We ran CHGNet 0.3.0 (machine-learned potential) on Cu₂GaAlO₄ in Pnnm (ε_biax = -3% in the (001) plane) and found that its volume is 10.5 A^3/atom.
When LiInBr₄ in Cmmm is calculated with DFT-LDA, the volume is 25.9 A^3/atom.
When Pt₂NiCu₃ in Cm (ε_biax = -1% in the (001) plane) is calculated with EAM (force field), the volume is 12.0 A^3/atom.
When V2O5 (Pmmn) is measured, the volume is 12.65 Å³/atom (diffraction). When B-V₂O₅ is calculated with DFT (PBE), the volume is 10.6 A^3/atom.
We ran SevenNet-0 (machine-learned potential) on Sn3HfF10 in Pmmm and found that its volume is 13.9 A^3/atom.
We ran PET-OMat-S (machine-learned potential) on Li₂AgCd in F4̄3m and found that its volume is 17.9 A^3/atom.
We ran PET-OMat-S (machine-learned potential) on ScTaFe₃Pt₃ in P4̄m2 (ε_biax = +1% in the (001) plane) and found that its volume is 14.8 A^3/atom.
When K₂NF in P6̄m2 (under 5 GPa pressure) is calculated with PET-OMat-S (machine-learned potential), the volume is 18.3 A^3/atom.
We ran SevenNet-l3i5 (machine-learned potential) on Sr₃NbHf₂O₉ in P4/mmm and found that its volume is 14.0 A^3/atom.
We ran PBE+D3 on InGaSSe in P6̄m2 (uniaxially strained by -3% along [11̄00]) and found that its volume is 25.4 A^3/atom.
We ran optB88-vdW on SnGeSb2Te5 in R3m and found that its volume is 34.0 A^3/atom.
When YGa₂N₃ in Cm (under 2.5 GPa pressure) is calculated with PET-OMAD-S (machine-learned potential), the volume is 13.2 A^3/atom.
When ZrPtS2Se2 in Pm is calculated with GFN1-xTB (tight binding) (remark: doubtful: it relaxed to a cell whose proportions differ from the given one's by over 8%), the volume is 20.1 A^3/atom.
When Ag₄CuAl₅ in P6̄m2 (uniaxially strained by -2.25% along [0001]) is calculated with revPBE, the volume is 16.5 A^3/atom.
We ran SevenNet-l3i5 (machine-learned potential) on Mg₂CdFeO₄ in P4/mmm (under 5 GPa pressure) and found that its volume is 11.7 A^3/atom.
As measured, Ta3AlC2 (P63/mmc) has a volume of 13.18 Å³/atom (293 K, diffraction). When Ta3AlC2 in P63/mmc is calculated with PET-OMAD-S (machine-learned potential), the volume is 13.1 A^3/atom.
When WMoS₂Se₂ in P6̄m2 is calculated with rev-vdW-DF2, the volume is 19.5 A^3/atom.
In the lab, unstrained CaBr2 (Pnnm) shows a volume of 32.74 Å³/atom (diffraction). When rutile-type CaBr₂ (uniaxially strained by -1% along [110]) is calculated with DFT (PBE), the volume is 34.4 A^3/atom.
When LaAlTa₂O₈ in C2 is calculated with r2SCAN meta-GGA, the volume is 13.1 A^3/atom.
We ran MEAM (force field) on Fe2CoNi in P4/mmm (+1% biaxial strain in the (100) plane) and found that its volume is 11.6 A^3/atom.
When ordered K₀.₅Li₀.₅Te in P6₃/mmc (under 1.5 GPa pressure) is calculated with DFT (PBEsol), the volume is 31.6 A^3/atom.
When ordered Hg₀.₅Zn₀.₅S in P3m1 is calculated with PBE+U, the volume is 23.5 A^3/atom.
We ran DFT (PBEsol) on Na₂Ni₃P₂Cl₂ in C2/c and found that its volume is 17.3 A^3/atom.
When ScNbGe₂F₆ in Amm2 is calculated with r2SCAN+rVV10, the volume is 14.5 A^3/atom.